First-principles data

Compound & Symmetry & Method & Remark & Result & experimental value \\
\hline
trigonal NbNi5Ga4 & P-3m1 & r²SCAN & - & formation energy -0.4 eV per atom & - \\
TaS2 & P63/mmc & r²SCAN & - & density 6.61 g/cm³; cohesive energy 5.82 eV/atom; states at Fermi level 0.55 per eV per atom & density = 6.86 g/cm³ (hexagonal); TaS2 (phase not stated): cohesive energy = 5.87 eV per atom \\
tetragonal LiSrN & P42/mmc & r2SCAN+rVV10 & - & computed band gap 0.6 eV & - \\
orthorhombic BaPdS2 & Cmcm & r2SCAN+rVV10 with independent particles and r2SCAN+rVV10's gap, where absorption reaches 1 per μm & - & photon energy at which absorption reaches 1 per μm 1.08 eV & - \\
hexagonal Re3Ir & P63/mmc & r²SCAN & - & computed band gap 0.0 eV & - \\
2H-WSe2 & P63/mmc & r²SCAN & - & hole mass in the heaviest direction 0.95 mₑ; holes' distance to the next band at their edge 0.84 eV; electrons' least distance to the next band, among the states near their edge 0.00 eV; holes' least distance to the next band, among the states near their edge 0.36 eV; mean mass of the heavier carrier 0.93 mₑ & WSe2 (2H (Bernal-stacked) bilayer, P63/mmc): hole mass = 0.38 m_e (few layers, 2 layers, scanning SET compressibility) \\
hexagonal BaPtBi & P63/mmc & r2SCAN+rVV10 & - & width of the clear window above the lowest plasmon 0.00 eV; width of the hyperbolic range of photon energy 0.41 eV; chroma C* 21; lightness L* 72; redness a* -8; yellowness b* 20 & - \\
La7Lu & P-6m2 & PBEsol, Reuss's bound at 300 K & - & Reuss bulk modulus at 300 K by PBEsol 28.2 GPa & - \\
elpasolite Cs2NaLuBr6 & Fm-3m & r²SCAN & - & formation energy -2.1 eV per atom & - \\
orthorhombic PbLaCuSe2S & Cmcm & r2SCAN+rVV10 & - & volume 25 Å³ per atom & - \\
hexagonal LiSrBi & P-6m2 & HSE06 & - & computed least direct gap 0.95 eV; density 5.55 g/cm³; energy above competing phases 105 meV/atom & - \\
tetragonal SrAu2Ge2 & I4/mmm & r2SCAN, for the best-conducting or the mean polarisation & above a zero of ε1 at 4.82 eV that is too damped to count & energy of the lowest plasmon for the best-conducting or the mean polarisation 13.95 eV & - \\